In3Ag3Y3SrBa2 in Imm2, No. 44; SevenNet-0 (machine-learned potential); volume 30 Å³ per atom
TlCs2I3 in Immm, No. 71; GGA-PBEsol; volume 50 Å³ per atom
La2SnCl2 in R-3m; rVV10; volume 33 Å³ per atom
ordered Ge0.5Si0.5O2 in Fdd2, No. 43, uniaxial strain ∥ [001]: -1.5%; r²SCAN; volume 15 Å³ per atom
SnAu in Pm-3m, No. 221; WC; volume 21 Å³ per atom; vs experimental value: SnAu (P63/mmc): volume 22.35 Å³/atom (diffraction)
PtNb3S6Se2 in P3m1, No. 156; r2SCAN+rVV10; volume 20 Å³ per atom
Pd4AuSc in F-43m, No. 216; GGA-PBEsol; volume 16 Å³ per atom
Fe4Ir in I4/m, +2.4% biaxial strain in the (100) plane; GGA-PBEsol; volume 12 Å³ per atom